Cd2HgS2Se [P3m1], at 0.5 GPa | HSE06@PBE | calculated smallest valence-to-conduction band gap at the same k-point 0.960 eV
Zn2SSe [P-4m2], uniaxially strained by +2.4% along [001] | DFT (PBE) | calculated smallest valence-to-conduction band gap at the same k-point 1.403 eV
zirconium silicate [Pmc21] | RPBE | calculated smallest valence-to-conduction band gap at the same k-point 3.028 eV
wurtzite aluminum arsenide [P63mc], using the GaAs cell parameters | PBE0@PBE | calculated smallest valence-to-conduction band gap at the same k-point 3.198 eV [measured: unstrained AlAs (zincblende, F-43m): smallest direct gap = 3.03 eV (300 K, excitonic gap, high impurity content, photoluminescence)]
NaLiIr2O4 [P2/m], +2.4% biaxial strain parallel to (010), zero out-of-plane strain | HSE06@PBE | calculated smallest valence-to-conduction band gap at the same k-point 2.835 eV
HgZn4S3Se2 [R3m] | DFT (PBEsol) | calculated smallest valence-to-conduction band gap at the same k-point 0.777 eV
HfTiO4 [P-4m2] | HSE06 hybrid DFT | calculated smallest valence-to-conduction band gap at the same k-point 3.934 eV
KMgP [P4/nmm], -4.5% biaxial strain parallel to (110), zero out-of-plane strain | HSE06@PBE | calculated smallest valence-to-conduction band gap at the same k-point 2.937 eV
Cd2SeTe [P-4m2] | HSE06@PBE | calculated smallest valence-to-conduction band gap at the same k-point 1.197 eV
LaScBiAlO6 [R3], +5.4% [11-20]/[1-100] shear strain | PBE0 | calculated smallest valence-to-conduction band gap at the same k-point 4.408 eV
ScAlN2 [P4/mmm] | HSEsol | calculated smallest valence-to-conduction band gap at the same k-point 1.724 eV
Ga3AlO6 [R3] | PBE0@PBE | calculated smallest valence-to-conduction band gap at the same k-point 5.542 eV [measured: Al0.5Ga1.5O3 (alloy, monoclinic beta, C2/m): band gap = 5.15 eV (film, XPS energy loss onset)]
GeSi3 [R3m] | HSE06@PBE | calculated smallest valence-to-conduction band gap at the same k-point 1.783 eV
Ge4SSe3 [Pmc21], uniaxially strained by -1% along [100] | HSE06@PBE | calculated smallest valence-to-conduction band gap at the same k-point 1.472 eV
orthorhombic perovskite barium titanate, at 6 GPa | HSE06 hybrid DFT | calculated smallest valence-to-conduction band gap at the same k-point 3.888 eV [measured: BaTiO3 (P4mm) at ambient pressure: smallest direct gap = 3.05 eV (298 K, optical absorption)]
paraelectric lithium niobate, +1% isotropic strain within the (0001) plane | AM05 | calculated smallest valence-to-conduction band gap at the same k-point 2.473 eV [measured: unstrained LiNbO3 (R3c): smallest direct gap = 4.3 eV (single crystal, 298 K, direct transition)]
LuAl3O6 [R3], +1.6% uniaxial strain along [1-100], other dimensions held | HSEsol | calculated smallest valence-to-conduction band gap at the same k-point 6.425 eV
titanium orthosilicate [Cmmm], +2% biaxial strain parallel to (001), zero out-of-plane strain | DFT (PBE) | calculated smallest valence-to-conduction band gap at the same k-point 1.115 eV
rock-salt lithium hydride | HSE06@PBE | calculated smallest valence-to-conduction band gap at the same k-point 3.976 eV
stannous fluoride [P41212], uniaxially strained by +1.6% along [100], zero transverse strain | GLLB-SC | calculated smallest valence-to-conduction band gap at the same k-point 6.005 eV
WMo3S8 [Pmm2] | SCAN | calculated smallest valence-to-conduction band gap at the same k-point 1.670 eV
galena (lead sulfide) [Fm-3m] | GW (G0W0 from LDA) | calculated smallest valence-to-conduction band gap at the same k-point 0.843 eV [measured: smallest direct gap = 0.41 eV (rocksalt, 300 K)]
CsNaTa2O6 [P4/mmm] | LAK | calculated smallest valence-to-conduction band gap at the same k-point 2.835 eV
GaAlN2 [P3m1], +2% biaxial strain parallel to (11-20), zero out-of-plane strain | HSE06@PBE | calculated smallest valence-to-conduction band gap at the same k-point 3.775 eV
CuPt-ordered InGaP2 [R3m], at 1 GPa | HSE06@PBE | calculated smallest valence-to-conduction band gap at the same k-point 1.530 eV [measured: InGaP2 (R3m) at ambient pressure: band gap = 1.8 eV (spontaneously ordered sample, approximate value)]
Sc4AlN5 [R-3m] | DFT (PBE) (remark: doubtful: the gap is so narrow that the bands may be crossed or inverted) | calculated smallest valence-to-conduction band gap at the same k-point 1.291 eV
YAl3N4 [Cmmm], +3% biaxial strain parallel to (001), zero out-of-plane strain | GLLB-SC | calculated smallest valence-to-conduction band gap at the same k-point 3.746 eV
Mg3CTe [Pm-3m], +2.4% isotropic strain within the (001) plane | DFT (PBE) | calculated smallest valence-to-conduction band gap at the same k-point 0.621 eV
Sr2BiNbO6 [Pmm2] | PBE0@PBE | calculated smallest valence-to-conduction band gap at the same k-point 3.904 eV
BaSnGe2O7 [Imma] | PBE0 | calculated smallest valence-to-conduction band gap at the same k-point 3.244 eV
Si [I-43m] | GLLB-SC | calculated smallest valence-to-conduction band gap at the same k-point 2.380 eV [measured: Si (diamond, Fd-3m): smallest direct gap = 3.35 eV (0 K, at zone centre)]
AgCuO [Cmme] | LAK | calculated smallest valence-to-conduction band gap at the same k-point 0.796 eV